Compound  Symmetry  experimental value  Method  Remark  Result
MnCl  P21/m, No. 11  -  r²SCAN+U+rVV10  -  largest site-resolved magnetic moment 4.46 Bohr magnetons; spontaneous magnetization 0.00 T; lowest energy among non-FM spin configurations, referenced to FM -234.5 meV per magnetic atom
NaFeO2  Ima2, No. 46  NaFeO2 (R-3m): saturation moment per atom 1.25 μB (in a saturating field, pulsed-field magnetization to 25 T); NaFeO2 (β, Pna21): ordered moment 4.2 μB (for Fe, 290 K)  BEEF-vdW  -  largest site-resolved magnetic moment 3.33 Bohr magnetons; spontaneous magnetization 0.00 T; lowest energy among non-FM spin configurations, referenced to FM -529 meV per magnetic atom
RuVCl6  C2, No. 5  -  r²SCAN+U+rVV10  the magnetic order is undecided  largest site-resolved magnetic moment 1.74 Bohr magnetons; spontaneous magnetization 0.00 T; lowest energy among non-FM spin configurations, referenced to FM -0.8 meV per magnetic atom
double perovskite La2NiOsO6  -  -  PBE  -  largest site-resolved magnetic moment 1.38 Bohr magnetons; spontaneous magnetization 0.00 T; lowest energy among non-FM spin configurations, referenced to FM -22 meV per magnetic atom
LiV3O6  R3, No. 146  -  r²SCAN  -  largest site-resolved magnetic moment 1.23 Bohr magnetons; spontaneous magnetization 0.49 T; absolute DOS spin polarization at E_F 100 %; lowest energy among non-FM spin configurations, referenced to FM 40 meV per magnetic atom
LiCo2Mn3O8  Cm  -  r²SCAN  -  largest site-resolved magnetic moment 3.68 Bohr magnetons; spontaneous magnetization 0.00 T; lowest energy among non-FM spin configurations, referenced to FM -67 meV per magnetic atom
Fe3O4  Cm, No. 8  Fe3O4 (Fd-3m): ordered moment 3.82 μB (for Fe, A site, polarized neutron diffraction), saturation magnetisation 0.603 T (bulk value)  r²SCAN+U  -  largest site-resolved magnetic moment 3.92 Bohr magnetons; spontaneous magnetization 0.77 T; lowest energy among non-FM spin configurations, referenced to FM -95.5 meV per magnetic atom
La4Fe3O12  R-3, No. 148  -  r²SCAN+U  the magnetic order is undecided  largest site-resolved magnetic moment 3.64 Bohr magnetons; spontaneous magnetization 0.62 T; absolute DOS spin polarization at E_F 100 %; lowest energy among non-FM spin configurations, referenced to FM 0.0 meV per magnetic atom
CrOCl2  Immm, No. 71  -  r²SCAN+U  the magnetic order is undecided  largest site-resolved magnetic moment 1.84 Bohr magnetons; spontaneous magnetization 0.31 T; absolute DOS spin polarization at E_F 100 %; lowest energy among non-FM spin configurations, referenced to FM 0.5 meV per magnetic atom
Ca4MnTe5  R-3m, No. 166  -  r²SCAN  -  largest site-resolved magnetic moment 4.55 Bohr magnetons; spontaneous magnetization 0.00 T; lowest energy among non-FM spin configurations, referenced to FM -19 meV per magnetic atom
NdBiCuO4  I4mm, No. 107  -  vdW-DF3-opt2  4f moments left out; the magnetic order is undecided  largest site-resolved magnetic moment 0.06 Bohr magnetons; spontaneous magnetization 0.01 T; absolute DOS spin polarization at E_F 5 %; lowest energy among non-FM spin configurations, referenced to FM 1 meV per magnetic atom
K2CoO3  Cmcm, No. 63  -  r²SCAN  -  largest site-resolved magnetic moment 2.75 Bohr magnetons; spontaneous magnetization 0.00 T; lowest energy among non-FM spin configurations, referenced to FM -389.7 meV per magnetic atom
NiCrO(AsO4)  C2/c, No. 15  -  HSE06  -  largest site-resolved magnetic moment 2.46 Bohr magnetons; spontaneous magnetization 0.13 T; lowest energy among non-FM spin configurations, referenced to FM -11 meV per magnetic atom
SrFe2Al9  P6/mmm  -  r²SCAN  -  largest site-resolved magnetic moment 1.11 Bohr magnetons; spontaneous magnetization 0.00 T; absolute DOS spin polarization at E_F 0.0 %; lowest energy among non-FM spin configurations, referenced to FM -37 meV per magnetic atom
NaEu3N  P63/mmc  -  r²SCAN  -  largest site-resolved magnetic moment 6.71 Bohr magnetons; spontaneous magnetization 0.00 T; absolute DOS spin polarization at E_F 0.0 %; lowest energy among non-FM spin configurations, referenced to FM -12 meV per magnetic atom
anti-PbO-type CoSe  -  -  r²SCAN  -  largest site-resolved magnetic moment 1.80 Bohr magnetons; spontaneous magnetization 0.00 T; absolute DOS spin polarization at E_F 0.0 %; lowest energy among non-FM spin configurations, referenced to FM -73 meV per magnetic atom
Mn2Pd  Pnma, No. 62  -  r²SCAN  -  largest site-resolved magnetic moment 4.00 Bohr magnetons; spontaneous magnetization 0.05 T; absolute DOS spin polarization at E_F 13 %; lowest energy among non-FM spin configurations, referenced to FM -158 meV per magnetic atom
NaFe2As2  I4/mmm, No. 139  -  PBE  -  largest site-resolved magnetic moment 1.71 Bohr magnetons; spontaneous magnetization 0.00 T; absolute DOS spin polarization at E_F 0.0 %; lowest energy among non-FM spin configurations, referenced to FM -36 meV per magnetic atom
RbGd2AsS2  P-3m1, No. 164  -  PBE  -  largest site-resolved magnetic moment 6.89 Bohr magnetons; spontaneous magnetization 0.00 T; lowest energy among non-FM spin configurations, referenced to FM -7 meV per magnetic atom
VTcI6  P21/m, No. 11  -  r²SCAN+rVV10  -  largest site-resolved magnetic moment 2.25 Bohr magnetons; spontaneous magnetization 0.00 T; lowest energy among non-FM spin configurations, referenced to FM -98 meV per magnetic atom
Fe4Mo2O13  P312, No. 149  -  r²SCAN  the magnetic order is undecided  largest site-resolved magnetic moment 3.69 Bohr magnetons; spontaneous magnetization 0.09 T; lowest energy among non-FM spin configurations, referenced to FM -252 meV per magnetic atom
KMn3O6  Cmcm, No. 63  -  r²SCAN+U  -  largest site-resolved magnetic moment 3.37 Bohr magnetons; spontaneous magnetization 0.00 T; lowest energy among non-FM spin configurations, referenced to FM -9 meV per magnetic atom
Cs4FeSbCl12  P4/mmm, No. 123  -  r²SCAN+U+rVV10  -  largest site-resolved magnetic moment 4.08 Bohr magnetons; spontaneous magnetization 0.00 T; lowest energy among non-FM spin configurations, referenced to FM -4 meV per magnetic atom
NaMn4O8  P41, No. 76  -  r²SCAN+U  the magnetic order is undecided  largest site-resolved magnetic moment 3.21 Bohr magnetons; spontaneous magnetization 1.08 T
InCr5S8  C2/m, No. 12  -  r²SCAN  -  largest site-resolved magnetic moment 2.72 Bohr magnetons; spontaneous magnetization 0.00 T; lowest energy among non-FM spin configurations, referenced to FM -12 meV per magnetic atom
1T-VCl2  P-3m1, No. 164  -  r²SCAN+rVV10  -  largest site-resolved magnetic moment 2.42 Bohr magnetons; spontaneous magnetization 0.00 T; lowest energy among non-FM spin configurations, referenced to FM -57 meV per magnetic atom
CsCrO2  I-42d, No. 122  -  r²SCAN  -  largest site-resolved magnetic moment 2.34 Bohr magnetons; spontaneous magnetization 0.48 T; lowest energy among non-FM spin configurations, referenced to FM 45 meV per magnetic atom
Cu2NiO3  Pmmn, No. 59  -  r²SCAN  -  largest site-resolved magnetic moment 1.58 Bohr magnetons; spontaneous magnetization 0.00 T; lowest energy among non-FM spin configurations, referenced to FM -102.5 meV per magnetic atom
CrRhPt2  P4/mmm, No. 123  -  r²SCAN  the magnetic order is undecided  largest site-resolved magnetic moment 2.90 Bohr magnetons; spontaneous magnetization 0.48 T; absolute DOS spin polarization at E_F 39 %; lowest energy among non-FM spin configurations, referenced to FM 3 meV per magnetic atom
U2Pt2In  P4/mbm  -  r²SCAN  -  largest site-resolved magnetic moment 2.17 Bohr magnetons; spontaneous magnetization 0.00 T; absolute DOS spin polarization at E_F 0.0 %
Li3Hg  P6/mmm  -  r²SCAN  -  largest site-resolved magnetic moment 0.03 Bohr magnetons; spontaneous magnetization 0.03 T; absolute DOS spin polarization at E_F 20 %; lowest energy among non-FM spin configurations, referenced to FM 3 meV per magnetic atom
Sr2CuTaO6  C2/m, No. 12  -  HSE06  -  largest site-resolved magnetic moment 1.10 Bohr magnetons; spontaneous magnetization 0.00 T